Computed values

| crystal | space group | system | experiment | functional | remark | result |
|---|---|---|---|---|---|---|
| In6P5As | C222 | -2.4% biaxial strain in the (001) plane, other dimensions held | - | GGA-PBE | - | mean distance to the nearest neighbour 2.547 Å; shortest distance from In to its first shell of neighbours 2.540 Å; longest distance from In to its first shell of neighbours 2.609 Å |
| Ni$_4$Si$_3$Ge | No. 6 | (010) biaxial strain, ε = -2.4% | - | MACE-MPA-0 (machine-learned potential) | - | volume 12.4 Å³/atom |
| molybdic anhydride | No. 63 | - | MoO3 (Pnma): volume 12.69 Å³/atom (diffraction) | r2SCAN+rVV10 | - | volume 12.3 Å³/atom |
| FeNi$_3$Si$_2$ | No. 164 | under an applied pressure of 12 GPa | - | GGA-PBE | - | lattice constant a 3.834 Å; lattice constant c 4.896 Å; density 7.677 g/cm³; mean distance to the nearest neighbour 2.301 Å; shortest distance from Ni to its first shell of neighbours 2.228 Å; longest distance from Ni to its first shell of neighbours 2.599 Å |
| zinc-blende ZnSe | No. 216 | - | highest zone-centre phonon 205 cm⁻¹ (zinc blende, powder, 300 K, Raman scattering) | GGA-PBE | without LO-TO splitting | highest zone-center phonon 195 cm-1 |
| PtCoNi$_2$Si$_8$ | No. 8 | - | - | r²SCAN | doubtful: it includes the strain energy of another functional's geometry | formation energy -0.40 eV/atom |
| Nb$_6$CoCu | No. 200 | +0.8% uniaxial strain parallel to [001] | - | r²SCAN | - | density of states within about 0.2 eV of the Fermi level 0.860 states/eV per atom; energy relative to the unstrained cell 0.969 meV/atom; uniaxial stress, positive in tension 2.542 GPa |
| Sc$_4$InN$_5$ | No. 166 | - | - | SevenNet-0 (machine-learned potential) | - | lowest optical phonon at the zone centre (negative if imaginary) 88.28 cm⁻¹ |
| Pb6S5Se | P-3m1 | - | - | r²SCAN | doubtful | electron effective mass 0.17 m_e |
| Ag$_6$ZnTl | No. 123 | - | - | GGA-PBEsol | doubtful: the k-mesh, or the interpolation on it, may be too coarse | density of states within about 0.2 eV of the Fermi level 0.296 states/eV per atom |
| WMoN$_2$ | No. 194 | uniaxial strain ∥ [1$\bar{1}$00]: +3%, transverse dimensions constant | - | MACE-MPA-0 (machine-learned potential) | - | energy relative to the unstrained cell 18.83 meV/atom; uniaxial stress, positive in tension 19.12 GPa |
| SrBrI | - | freestanding sheet | - | GGA-PBE | - | electron effective mass 0.68 m_e |